DFT results

With PET-OMAD-S (machine-learned potential), we obtain for Mg₂Pb (magnesium plumbide) (Fm3̄m) a Voigt–Reuss–Hill shear modulus of 25.30 GPa, an E_Hill of 62.49 GPa, an elastic stiffness coefficient c11 of 66.27 GPa, an elastic stiffness coefficient c12 of 25.83 GPa, an elastic stiffness coefficient c44 of 29.39 GPa and a Poisson's ratio (Hill) of 0.235. Experimentally, it has a shear modulus of 28.3 GPa, a Young's modulus of 68.2 GPa, a C11 of 71.7 GPa, a C12 of 22.1 GPa, a C44 of 30.9 GPa and a Poisson's ratio of 0.21.
Calculations on NbTiGe (P3m1) with PBEsol yield a D(E) averaged from about 0.2 eV below to about 0.2 eV above E_F of 0.771 states/eV per atom, an average Fermi velocity of 2.958 10⁵ m/s, a Drude plasma energy ħω_p averaged over directions of 3.699 eV, an in-plane Drude plasma frequency of 4.419 eV, a free-carrier plasma energy in the c direction of 1.411 eV and a ⟨ρλ⟩ (orientational average) of 14.54 10⁻¹⁶ Ω m².
Calculations on ZnTe (F-43m) (at 1 GPa) with HSE06@PBE yield a theoretical E_g (direct) of 2.308 eV. Measurements on ZnTe (F-43m) at ambient pressure find a band gap of 2.26 eV.
With WC, we obtain for Li (lithium) (Im3̄m) (-1.6% biaxial strain in the (001) plane) a product of resistivity and electron mean free path in the ab plane of 9.409 10⁻¹⁶ Ω m² and a ρ × λ parallel to the c axis of 9.452 10⁻¹⁶ Ω m².
Calculations on CoV₃ (Pm3̄n) with PBEsol (remark: without LO-TO splitting) yield an ω_max(Γ) of 381 1/cm.
Calculations on wurtzite zinc sulfide (P6₃mc) (+0.75% biaxial strain in the (0001) plane) with Stillinger-Weber (force field) yield a lowest ω_opt(Γ) (< 0 if imaginary) of 85.94 1/cm.
Calculations on Li4HCl3 (Pm-3m) with PET-OMAD-S (machine-learned potential) yield a Voigt–Reuss–Hill shear modulus of 23.98 GPa, an E_Hill of 58.56 GPa, a maximum phonon frequency at Γ (simulation cell) of 537.4 1/cm, a Poisson's ratio (Hill) of 0.221, a longitudinal wave velocity of the polycrystalline aggregate of 5.991 km/s and a speed of sound (shear waves, polycrystal) of 3.584 km/s.
With GFN1-xTB (tight binding), we obtain for C (carbon) (R3̄m) (+2.4% biaxial strain in the (0001) plane, other dimensions held) a theoretical bandgap energy of 0.0 eV. When unstrained C (diamond, Fd-3m) is measured, the band gap is 5.3 eV (298 K).
Calculations on rock-salt SnP (Fm-3m) with r2SCAN yield a D(E) averaged from about 0.2 eV below to about 0.2 eV above E_F of 0.309 states/eV per atom, an average Fermi velocity of 14.18 10⁵ m/s, a Drude plasma energy ħω_p averaged over directions of 8.796 eV and a ⟨ρλ⟩ (orientational average) of 9.231 10⁻¹⁶ Ω m².
With r2SCAN, we obtain for antifluorite potassium telluride (+2% biaxial strain in the (001) plane) an effective mass of electrons of 0.32 m_e.
Calculations on NaInO₂ (sodium indate) (R3̄m) with GLLB-SC (remark: doubtful) yield a reciprocal of the direction-averaged inverse hole effective mass of 1.757 m_e.
With PBEsol, we obtain for wurtzite magnesium selenide a theoretical E_g (direct) of 2.523 eV. In experiments on MgSe (zinc blende, F-43m), the band gap is 4.05 eV (300 K).
With PBEsol, we obtain for cubic potassium hexafluorosilicate (Fm3̄m) (at 3 GPa) an a-axis length of 7.799 Å, a mass per unit volume of 3.085 g/cm^3, a ⟨d_NN⟩ of 1.938 Å, a d_min(K–first shell) of 2.768 Å, a maximum first-shell bond length around potassium of 2.768 Å and a volume change of -9.812 %. Experimentally, K2SiF6 (Fm-3m) at ambient pressure has a = 8.046 Å (diffraction). Experimentally, K2SiF6 (cubic, Fm-3m) at ambient pressure has a density of 2.67 g/cm³ (290 K).
Calculations on ZrTiN2 (P-6m2) with PBEsol yield a D(E) averaged from about 0.2 eV below to about 0.2 eV above E_F of 0.269 states/eV per atom, an average Fermi velocity of 5.343 10⁵ m/s, a Drude plasma energy ħω_p averaged over directions of 4.456 eV, an in-plane Drude plasma frequency of 3.490 eV, a free-carrier plasma energy in the c direction of 5.933 eV and a ⟨ρλ⟩ (orientational average) of 14.12 10⁻¹⁶ Ω m².
Calculations on CdHgS₂ (P3m1) with PET-MAD-S 1.6 (machine-learned potential) yield a bulk elastic modulus of 57 GPa.
Calculations on HfZrSi2O8 (I-4m2) with PET-MAD-S 1.6+D3(BJ) (machine-learned potential) yield an atomic volume of 11 Å³ per atom.
Calculations on Ba (Im-3m) with optB88-vdW yield an atomic volume of 62 Å³ per atom. As measured, Ba (Im-3m) has a volume of 63.44 Å³/atom (300 K, diffraction).
With PET-OMAD-S (machine-learned potential), we obtain for GaScN₂ (R3̄m) an atomic volume of 10 Å³ per atom.
Calculations on AlRu₂Ta₃ (P4/mmm) with vdW-DF-C09 (remark: doubtful: it includes the strain energy of another functional's geometry) yield a heat of formation of -0.2 eV/atom.
With PBE, we obtain for VW3N4 (P-6m2) a D(E) averaged from about 0.2 eV below to about 0.2 eV above E_F of 0.426 states/eV per atom.
With PBE, we obtain for ZrTe (P-6m2) (-1.2% uniaxial strain along [0001]) an atomic volume of 24 Å³ per atom. When unstrained ZrTe (P-6m2) is measured, the volume is 23.68 Å³/atom (diffraction).
With r2SCAN, we obtain for rock-salt titanium carbide (Fm3̄m) (+1.2% biaxial strain in the (001) plane) an atomic volume of 10 Å³ per atom. As measured, unstrained TiC (Fm-3m) has a volume of 10.13 Å³/atom (diffraction).
With r2SCAN, we obtain for MoTaC₂ (P6̄m2) an atomic volume of 11 Å³ per atom.
Calculations on LiBPbO₄ (I4̄) with PET-OMat-S (machine-learned potential) yield a lowest ω_opt(Γ) (< 0 if imaginary) of 158.1 1/cm, an average κ_L at 300 K of 6.687 W/(m K), a lattice thermal conductivity κ_⊥ (normal to c) at 300 K of 6.893 W/(m K), a κ_L,c(300 K) of 6.275 W/(m K) and a direction-averaged lattice contribution to the thermal conductivity at 300 K with every element isotopically pure of 6.740 W/(m K).